Computed values

## ordered GeS0.5Se1.5 (C2), ε_[001] = -1.6%, uniaxial
DFT-PBE results
atomic volume: 28.3 Å3/atom

## frankdicksonite (BaF2), ε_[111] = +1.6%, uniaxial
PBE+D3 results
atomic volume: 20.3 Å3/atom
experiment: unstrained BaF2 (Fm-3m): volume 19.86 Å³/atom (diffraction)

## PdTiZr2Si4 (Pm), -3.6% (001) biaxial strain
PET-MAD-S 1.6 (machine-learned potential) results
atomic volume: 16.1 Å3/atom

## 3R-InSe
PBE+D4 results
atomic volume: 29.5 Å3/atom

## α-Ta2C (P-3m1), at 20 GPa
PET-MAD-S 1.6 (machine-learned potential) results
atomic volume: 12.8 Å3/atom
experiment: Ta2C (P-3m1) at ambient pressure: volume 13.77 Å³/atom (293 K, diffraction)

## NaCl-type BiGd, +0.8% (111) biaxial strain
PET-OMat-S (machine-learned potential) results
atomic volume: 33.3 Å3/atom

## ordered In0.25Al0.75P (Pm), external pressure of 0.5 GPa
PET-MAD-S 1.6 (machine-learned potential) results
atomic volume: 21.6 Å3/atom

## GeSiCSn (P3m1)
DFT (LDA) results
atomic volume: 17.3 Å3/atom